DFT results

Formula & Space group & Case & Functional & Remark & Result & measured \\
\hline
NbTaAsP & Imm2 & (010) surface, 5.1-Å-thick slab & DFT (r2SCAN) & - & work function Φ 4.56 eV & - \\
WMoS2Te2 & P3m1 & - & hybrid DFT (HSE06) & - & calculated largest energy gap near the Fermi level 0.950 eV; calculated occupied-unoccupied gap 0.950 eV & - \\
HfTi2N3 & P-3m1 & C substituting for N (next to 6 Ti), 1 in 12 & r2SCAN+rVV10+SOC & - & ΔE_sub 1.53 eV & - \\
Ge3Sn3N8 & C2 & - & PET-MAD-S 1.6 (machine-learned potential) & - & aggregate shear-wave velocity VS 3.335 km s⁻¹; Debye characteristic temperature from elastic data 470.2 K & - \\
Zn2SiGeP4 & I-4 & - & DFT-PBE & - & static dielectric constant κ 13.2 & - \\
EuCoPdAl9 & P-6m2 & neutral Al vacancy (2-fold site), 24-atom cell & DFT-PBEsol & - & max. displacement of host atoms 0.191 Å & - \\
Al8AsP3Sb4 & I-4m2 & - & DFT-PBEsol & - & electron effective mass m* 0.18 m0 & - \\
K2O6BrCl & R3m & I_Cl defect, 1 out of 4 & HSE06@PBE & - & calculated largest energy gap near the Fermi level 4.978 eV; calculated occupied-unoccupied gap 4.978 eV & - \\
marcasite FeTe2 & - & (010) surface, 6.2-Å-thick slab & DFT-PBEsol & - & density of electronic states g(E) within roughly 0.2 eV on either side of the Fermi level 1.255 states/eV per atom; electron spin polarization in an energy window around EF -82.43 %; largest local magnetic moment (spin contribution) 1.721 μB & - \\
graphite (C) & P63/mmc & neutral F interstitial, 36-atom cell, from the pure elements & rVV10 & - & formation energy 0.48 eV & - \\
Bi2AlGa & P3m1 & - & SevenNet-l3i5 (machine-learned potential) & - & shear modulus (VRH average) 11.23 GPa; VRH Young's modulus 30.72 GPa; elastic constant C11 56.04 GPa; elastic constant C12 33.69 GPa; elastic constant C13 28.04 GPa; elastic constant C33 56.19 GPa & - \\
orthorhombic GeS & Pnma & free-standing 2D crystal, 2-layer stack & vdW-DF-cx & - & calculated band gap Eg 1.57 eV & GeS (Pnma): band gap = 1.6 eV (nanostructure, 60 layers, absorption edge) \\
GaTlSe2 & I4/mcm & (100) surface, 15.6-Å-thick slab & DFT (LDA) & - & calculated lowest direct bandgap 0.404 eV & - \\
α-HgNa & - & - & DFT (LDA) & - & density of electronic states g(E) within roughly 0.2 eV on either side of the Fermi level 0.392 states/eV per atom & - \\
Ga4As3P & P-43m & neutral V_P defect, pure-element reservoirs, 32-atom supercell & SevenNet-0 (machine-learned potential) & - & formation energy 2.77 eV & - \\
K2BrCl & P4/mmm & neutral Cl_Br defect, pure-element reservoirs, 32-atom supercell & DFT (LDA) & doubtful: it includes the strain energy of another functional's geometry & formation energy -0.20 eV & - \\